Simulation summary

## Ge2STe3 [Cm]
HSE06+D3(BJ) results
cell volume per atom: 30.6 A^3/atom

## Co3CdN [Pm-3m]
PBEsol results
remark: without LO-TO splitting
maximum zone-center phonon frequency (no LO-TO splitting): 524 cm^-1

## zinc-blende MgSe, -2.25% biaxial strain in the (110) plane
PET-MAD-S 1.6 (machine-learned potential) results
average lattice thermal conductivity at 300 K: 23.05 W m⁻¹ K⁻¹
isotropic average of the lattice thermal conductivity tensor at 300 K in the absence of isotopic disorder: 25.23 W m⁻¹ K⁻¹

## MoV5 [Cmmm]
AM05 results
calculated band-gap energy: 0.00 eV

## Si2GeSn [Fmm2], +0.5% uniaxial strain along [001]
PBEsol results
cell volume per atom: 25.3 A^3/atom

## In5BAs2Sb4 [P3m1]
PBEsol results
minimum optical phonon frequency ω_min at the Γ point (imaginary modes negative): 18.57 cm^-1

## Zn2GeSiP4 [I-4], on the lattice of Zn2GeSiAs4
r2SCAN results
nearest-neighbor distance averaged over all atoms: 2.383 Å
⟨dNN⟩ (P site, 4-fold coordination): 2.428 Å

## CuBiOTe [P4/nmm], -0.75% uniaxial strain along [100]
HSEsol+SOC results
calculated smallest direct gap: 0.360 eV
E(ε) − E(0): 0.373 meV/atom
uniaxial stress (tension positive): -0.823 GPa

## PtCuAsS2 [Cmc2_1]
PBEsol results
ρ_calc: 7.696 g/cm3
nearest-neighbor distance averaged over all atoms: 2.280 Å
unit-cell parameter a: 3.760 Å
b-axis length: 15.65 Å
cell length c: 5.833 Å
⟨dNN⟩ (As site, 4-fold coordination): 2.408 Å
measured: a = 3.756, b = 15.876, c = 5.852 Å (diffraction, on the paper's own axes); PtCuAsS2 (daomanite, Ama2): density = 7.57 g/cm³

## TaZrSi [Fmmm]
PBEsol results
remark: doubtful: it relaxed to a cell whose proportions differ from the given one's by over 8%
cell volume per atom: 17.1 A^3/atom

## La5C [R-3m]
SG4 results
E_form: -0.04 eV per atom

## AgAlSiSe4 [I-4]
TASK results
effective mass of electrons: 0.29 mₑ

## PdF3 [R-3c]
r²SCAN+SOC results
calculated band-gap energy: 0.00 eV

## Rb2AuH5 [I4mm], +3.6% biaxial strain in the (001) plane, other dimensions held
HISS+SOC results
calculated band-gap energy: 2.95 eV

## SrLa2Se4 [Fd-3m]
MN15 results
calculated smallest direct gap: 4.356 eV

## LiTa2NbO8 [Cm]
r2SCAN results
remark: doubtful
mh* (harmonic average over directions): 3.897 mₑ